Computed values

- sodium scandium tetrafluoride (P6̄, No. 174), ε_biax = +1% in the (112̄0) plane: DFT (r2SCAN) mean atomic volume 10.6 Å^3/atom; vs measured: unstrained NaScF4 (P31): volume 12.50 Å³/atom (293 K, diffraction)
- MoS₄V (P6̄m2, No. 187), lattice parameters set to TaMoS₄ values: r²SCAN+rVV10 near-Fermi-level density of states (DOS, window half-width ≈ 0.2 eV) 0.133 states/eV per atom, spin polarization P close to the Fermi level -48.19 %, maximum spin magnetic moment on a single atom 1.026 μB
- SSe₃SnZr (P3m1, No. 156): DFT (LDA) computed direct gap Eg,dir 0.846 eV
- ZrTiO4 (Pmc21): DFT-PBE mean atomic volume 11.3 Å^3/atom
- Au₂BiPd (P3m1, No. 156), at p = 8 GPa: DFT-PBEsol mean atomic volume 18.3 Å^3/atom
- Ba₂Cu₂LaO₇Tl (Pmm2, No. 25): DFT-PBE formation enthalpy -1.88 eV per atom
- Sr2SnTiO6 (P4mm), on the lattice of Ba2SnTiO6: DFT (r2SCAN) computed direct gap Eg,dir 3.285 eV
- AlBN₂ (P3m1, No. 156): hybrid DFT (HSE06) computed direct gap Eg,dir 3.992 eV
- Br₂CdCl₂Hg (P2₁/m, No. 11), under uniaxial strain of -1.6% in the [010] direction: PBE+D3(BJ) a 6.889 Å, length of lattice vector b 3.907 Å, c 12.46 Å, volumetric mass density 5.455 g/cc, avg. NN distance rNN 2.718 Å, shortest Cd nearest-neighbour distance 2.657 Å
- Ga₂N₃Y (P3m1, No. 156), lattice parameters set to InGa₂N₃ values: HSE06@PBE computed E_gap 2.44 eV
- NbSi₂Ti (Pmmm, No. 47), under uniaxial strain of +1.5% in the [010] direction: DFT-PBEsol computed E_gap 0.00 eV
- MoNb₂W (Cmm2, No. 35), under uniaxial strain of +0.8% in the [100] direction: DFT-PBE longest Mo–X distance (X = first-shell neighbor) 3.253 Å, mean transverse strain ε_trans -0.234 %